DFT results

Crystal; Space group; Case; Method; Remark; Result; observed
Tl5LaTe4; C2/m, No. 12; (110) surface plane, 8.9 Å thick film; LDA; doubtful: it includes the strain energy of another functional's geometry; surface energy 0.38 J/m²; -
Ir (iridium); I4/mmm, No. 139; Nb on a lattice site (NbIr), 1 in every 36 substituted; rev-vdW-DF2; doubtful: it includes the strain energy of another functional's geometry; substitution energy -2.14 eV; -
SnAuMg2; P4/mmm, No. 123; -; LDA; -; mean Fermi velocity 10.79 10⁵ m/s; -
CoIrTiSi; F-43m, No. 216; Mg-on-Ti substitution (MgTi), dopant: Mg, 12.5%; r2SCAN; not the ground state; "lattice constant a 5.929 Å; mean distance from the doped site to its 8 nearest neighbours 2.613 Å; change in volume per atom -0.242 %"; -
ZnP2 (zinc diphosphide); Pna2_1, No. 33; -; MS-PBEl; doubtful; hole mass (harmonic mean over directions) 0.431 m_e; ZnP2 (P21/c): hole mass = 4.27 m_e (along a, exciton reflectivity and transmission spectra)
Nb2HfCN2; I4mm, No. 107; -; PBEsol; -; volume 11.1 Å³ per atom; -
ordered CdS0.25Se0.75; Amm2, No. 38; -; Stillinger-Weber (force field); -; "shear modulus (Hill average) 33.47 GPa; Young's modulus (Hill average) 83.57 GPa; Poisson's ratio (Hill average) 0.248; longitudinal speed of sound in a polycrystal 4.250 km/s; transverse speed of sound in a polycrystal 2.459 km/s; elastic Debye temperature 271.1 K"; -
KZrO3; C2/m; -; PBEsol; -; elastic Debye temperature 443.1 K; -
beta-molybdenum disilicide; P6_222, No. 180; -; LDA; doubtful: the gap is so narrow that the bands may be crossed or inverted; calculated band gap 0.02 eV; -
ordered BeSi0.75Ge0.25P0.5Sb0.5As; P1, No. 1; -; MACE-MPA-0 (machine-learned potential); -; volume 20.1 Å³ per atom; -
Bi5SbTe9; P3m1; neutral Bi vacancy (site 1 of 5), 45-atom cell, from the pure elements; rVV10; -; formation energy 2.44 eV; -
InRh2Ca; R-3m, No. 166; -; r2SCAN; -; volume 22.6 Å³ per atom; -